DFT results

hybrid DFT (HSE06) run on hexagonal BaMoSe3 (barium molybdenum selenide) (P63/mmc) (remark: doubtful) finished: density of states within about 0.2 eV of the Fermi level = 0.299 states/eV per atom
hybrid DFT (HSE06) run on trigonal ScInPo2 (P-3m1) finished: density of states within about 0.2 eV of the Fermi level = 0.087 states/eV per atom
vdW-DF3-opt1 run on Mg4AgAl3 (P4/mmm) finished: density of states within about 0.2 eV of the Fermi level = 0.373 states/eV per atom
TM run on monoclinic TaPt2Se3Te3 (Cm) finished: density of states within about 0.2 eV of the Fermi level = 0.484 states/eV per atom
DFT (r2SCAN) run on rhombohedral Y5C (yttrium carbide) (R-3m), uniaxial strain ∥ [1-100]: +2.4% finished: density of states within about 0.2 eV of the Fermi level = 1.170 states/eV per atom, energy relative to the unstrained cell = 4.150 meV/atom, uniaxial stress, positive in tension = 1.931 GPa
DFT (r2SCAN) run on B19 TiAu, uniaxial strain ∥ [010]: +1.5%, transverse dimensions constant finished: density of states within about 0.2 eV of the Fermi level = 0.767 states/eV per atom, mean Fermi velocity = 3.608 10⁵ m/s, spin polarisation near the Fermi level = 0.59 %, largest spin moment on one atom = 0.916 μB, energy relative to the unstrained cell = 1.692 meV/atom, uniaxial stress, positive in tension = 2.544 GPa; vs measured: unstrained TiAu (orthorhombic Pmma): ordered moment = 0.15 μB (for Ti, neutron diffraction)
hybrid DFT (HSE06) run on tetragonal Ti-Ru-Pt-Al compound TiRuPtAl (I-4m2) finished: density of states within about 0.2 eV of the Fermi level = 0.200 states/eV per atom, mean Fermi velocity = 8.207 10⁵ m/s
TM run on orthorhombic Mo-Pt compound MoPt2 (Immm), pressure: 12 GPa finished: density of states within about 0.2 eV of the Fermi level = 0.576 states/eV per atom, mean Fermi velocity = 5.628 10⁵ m/s
SOGGA run on tetragonal Co-Pt-Ni compound Co2Pt3Ni2 (I4mm), uniaxial strain ∥ [110]: -1.2% finished: density of states within about 0.2 eV of the Fermi level = 1.171 states/eV per atom, spin polarisation near the Fermi level = -61.76 %, largest spin moment on one atom = 1.934 μB
MVS run on orthorhombic Os-Rh-Pt-Ni compound OsRhPtNi (Pmmm), (010) plane strained biaxially by +1.2% finished: density of states within about 0.2 eV of the Fermi level = 1.459 states/eV per atom, mean Fermi velocity = 3.080 10⁵ m/s
DFT (LDA) run on tetragonal Ir-Pt-Ni-Al compound IrPtNi2Al4 (I4mm) finished: density of states within about 0.2 eV of the Fermi level = 0.438 states/eV per atom
EV93 run on tetragonal Ag2CuAsTe4 (I-4), cell parameters taken from Ag2CuPTe4 finished: density of states within about 0.2 eV of the Fermi level = 0.191 states/eV per atom